Computed values

When InCl3 (C2/m) is measured, the density is 3.46 g/cm³ (298 K). HSE06+D3 predicts that InCl3 (indium(III) chloride) in #194 has a calculated direct gap Eg^dir of 4.41 eV, a mass density of 3.14 g cm⁻³ and an energy above the convex hull of competing phases of 158 meV atom⁻¹. In the lab, Li2ZrTeO6 (R3) shows a band gap of 4.08 eV. an optimally tuned hybrid with spin-orbit coupling gives Li2ZrTeO6 in #146 a calculated band gap of 5.86 eV.